Computed values

r2SCAN meta-GGA run on Sr2ZnScO5 (space group Cmc21) finished: volume scaling exponent of the magnetic moment = 0.23, K = 110 GPa
r²SCAN+rVV10 run on CaBi2S4 (space group Pnma) finished: K0 = 54 GPa
r2SCAN meta-GGA run on Ti4N3 (space group I4/mmm) finished: average QTAIM charge of Ti = 1.43 e, average QTAIM charge of N = -1.91 e
r²SCAN+rVV10 run on SrCuSn2Se4 (space group Cmcm) finished: plasma frequency = 2.42 eV, Fermi-surface rms average of vF = 4.43 ×10⁵ m/s, ρ·λ = 39.4 ×10⁻¹⁶ Ω m², lowest free-carrier plasma energy = 1.95 eV, Drude plasma energy (maximum over directions) = 3.10 eV, figure of merit ρλ along the optimal transport axis = 24.5 ×10⁻¹⁶ Ω m²
r²SCAN+rVV10 run on HgNp2Cl7 (space group Cmmm) finished: average volume per atom = 31 Å³/atom
r²SCAN+rVV10 run on BaCaAu4Bi2 (space group R-3m) finished: principal EFG component Vzz at the Ba site = 0.03 ×10²¹ V/m², principal EFG component Vzz at the Ca site = 0.25 ×10²¹ V/m², asymmetry parameter of the electric field gradient at Ca = 0.00, absolute value of eQV_zz/h at the calcium nucleus = 0.246 MHz, max. NQR freq. (Ca) = 0.053 MHz, principal EFG component Vzz at the Bi site = -18.0 ×10²¹ V/m²
r2SCAN meta-GGA run on Ti4AuC2Sb (space group P-6m2) finished: Ti 3d PDOS per atom integrated over occupied states = 2.8, DOS-weighted average of E − EF over occupied Ti 3d states = -2.55 eV, Au 5d PDOS per atom integrated over occupied states = 9.6, DOS-weighted average of E − EF over occupied Au 5d states = -4.68 eV, C 2p PDOS per atom integrated over occupied states = 3.4, DOS-weighted average of E − EF over occupied C 2p states = -3.59 eV
HSE06 hybrid DFT run on Ag2Sb2S5 (space group P-1) finished: computed Eg = 1.1 eV
HSE06 hybrid DFT run on Rb2Mg3GeAs4 (space group C222) finished: computed Eg = 1.2 eV
r2SCAN meta-GGA run on Ba2Au6AlGe (space group Immm) finished: Ge 4s PDOS per atom integrated over occupied states = 1.6, DOS-weighted average of E − EF over occupied Ge 4s states = -9.35 eV, Ge 4p PDOS per atom integrated over occupied states = 3.4, DOS-weighted average of E − EF over occupied Ge 4p states = -3.84 eV
r²SCAN+rVV10 run on C6H11O5N (space group P1) finished: rigidity modulus = 10.8 GPa, Young modulus = 28.3 GPa, Poisson's ratio = 0.30, density ρ = 1.63 g/cm3, K = 22.6 GPa, AU = 0.94
r2SCAN meta-GGA run on Sc2Ni2Au (space group P4/mbm) finished: rigidity modulus = 40.4 GPa, Young modulus = 109 GPa, Poisson's ratio = 0.35, density ρ = 8.40 g/cm3, K = 122 GPa, AU = 0.30
r2SCAN meta-GGA run on LaCo2As2 (space group I4/mmm) finished: mean imaginary part of the interband dielectric function from 800 to 2500 nm = 25
r²SCAN+rVV10 run on C12H8CaN2O6 (space group P2_1/c) finished: principal EFG component Vzz at the Ca site = -1.31 ×10²¹ V/m², asymmetry parameter of the electric field gradient at Ca = 0.93, absolute value of eQV_zz/h at the calcium nucleus = 1.29 MHz, max. NQR freq. (Ca) = 0.251 MHz, principal EFG component Vzz at the N site = 3.98 ×10²¹ V/m², asymmetry parameter of the electric field gradient at N = 0.03
r2SCAN meta-GGA run on Sr3Ga3Si2 (space group Cmcm) finished: Im ε_inter at ħω = 0.5 eV = 14, Im ε_inter at ħω = 0.75 eV = 21, Im ε_inter at ħω = 1 eV = 18, Im ε_inter at ħω = 1.25 eV = 20, Im ε_inter at ħω = 1.5 eV = 15, Im ε_inter at ħω = 2 eV = 15
r2SCAN meta-GGA run on Na6CrP4 (space group P6_3mc) finished: average QTAIM charge of Na = 0.82 e, average QTAIM charge of Cr = 0.91 e, average QTAIM charge of P = -1.46 e
r²SCAN+rVV10 run on Nb3SeIBr3Cl3 (space group P3m1) finished: mh (∥ ab) = 7.7 mₑ, m*h,∥c = 8.6 mₑ
r2SCAN meta-GGA run on HfTi2InC (space group P4/mmm) finished: absolute value of the spin moment μS at the Ti site (SOC included) = 0.26 μB, net μ_spin (SOC) = 0.40 μB per formula unit
r2SCAN meta-GGA run on Mo3Al4Ge2 (space group C2) finished: unscreened Drude ħω_p = 2.53 eV, smallest eigenvalue of the unscreened plasma frequency tensor = 1.99 eV, first (lowest) plasmon energy = 19.66 eV, αs (opaque sample) = 53 %, VLT (10 nm film) = 30 %, bandwidth of hyperbolic dispersion = 0.00 eV
r2SCAN meta-GGA run on Y2Ir3ZnSi4 (space group P-4m2) finished: C_abs/V of a small sphere in water (400–700 nm) = 23 μm²/μm³, C_abs/V of a small sphere in water (700–1350 nm) = 5.5 μm²/μm³
r2SCAN meta-GGA run on AlAs (space group P4_2/mnm) finished: ∂Eg/∂p = 18.1 meV/GPa, computed band gap volume deformation potential = -1.24 eV, computed V(∂Eg^dir/∂V) = 1.55 eV, K = 68.6 GPa [lab value: AlAs (F-43m): bulk modulus = 74 GPa (X-ray diffraction in a diamond anvil cell)]
r²SCAN+rVV10 run on Ag2MnTe3 (space group C2/c) finished: minimum Mn–Te interatomic distance = 2.73 Å, minimum Ag–Te interatomic distance = 2.80 Å
r²SCAN+rVV10 run on NaDyIn2Cl6 (space group R3) finished: energy separation between the two highest valence bands = 0.02 eV
r2SCAN meta-GGA run on ZrIrGe2 (space group Immm) finished: Ge 4p PDOS per atom integrated over occupied states = 2.8, DOS-weighted average of E − EF over occupied Ge 4p states = -4.17 eV
r2SCAN meta-GGA run on LaPd6Al12 (space group R-3m) finished: K0 = 115 GPa
r²SCAN+rVV10 run on Cs2CaI3Br (space group Immm) finished: average Bader volume of Cs = 42.1 Å3, average Bader volume of Ca = 13.7 Å3, average Bader volume of I = 57.7 Å3, average Bader volume of Br = 41.4 Å3
r2SCAN meta-GGA run on CaLaNS (space group R3m) finished: principal EFG component Vzz at the S site = 1.31 ×10²¹ V/m², asymmetry parameter of the electric field gradient at S = 0.00, absolute value of eQV_zz/h at the sulfur nucleus = 2.21 MHz, max. NQR freq. (S) = 1.10 MHz
r2SCAN meta-GGA run on ScHf2Ni3 (space group P4/mmm) finished: plasma frequency = 4.75 eV, Fermi-surface rms average of vF = 4.62 ×10⁵ m/s, ρ·λ = 10.7 ×10⁻¹⁶ Ω m², lowest free-carrier plasma energy = 2.86 eV, Drude plasma energy (maximum over directions) = 5.45 eV, figure of merit ρλ along the optimal transport axis = 8.28 ×10⁻¹⁶ Ω m²
r2SCAN meta-GGA run on Rb3Ac2PuO6 (space group C2/m) finished: E_above_hull = 22 meV per atom, cohesive energy (E_coh) = 5.18 eV/atom, density ρ = 7.13 g/cm3, E_form (SOC) = -2.709 eV/atom
r2SCAN meta-GGA run on Sc2RhAl8 (space group P4/mmm) finished: Im ε_inter at ħω = 0.5 eV = 31, Im ε_inter at ħω = 0.75 eV = 22, Im ε_inter at ħω = 1 eV = 27, Im ε_inter at ħω = 1.25 eV = 33, Im ε_inter at ħω = 1.5 eV = 25, Im ε_inter at ħω = 2 eV = 26
r²SCAN shifted to the HSE06 gap run on KLi2AsS4 (space group I-42m) finished: long-wavelength refractive index = 2.07, electronic part of the relative permittivity (εel) = 4.29, optical constant n at 589 nm = 2.15, long-wavelength birefringence = 0.032, birefringence at a wavelength of 589 nm = 0.037, Abbe's number = 18
r2SCAN meta-GGA run on Ti16C5N3 (space group Cm) finished: Fermi-level DOS projected onto Ti 3d orbitals (per eV per Ti atom) = 0.86, Fermi-level DOS projected onto C 2p orbitals (per eV per C atom) = 0.063, Fermi-level DOS projected onto N 2p orbitals (per eV per N atom) = 0.043